First-principles data

## cubic Laves phase ScCo2
LAK results
ΔHf: -0.18 eV per atom
experiment: formation enthalpy = -0.337 eV per atom (give or take 0.022, by direct synthesis calorimetry)

## stephanite (Ag5SbS4)
LAK results
ΔHf: -0.27 eV per atom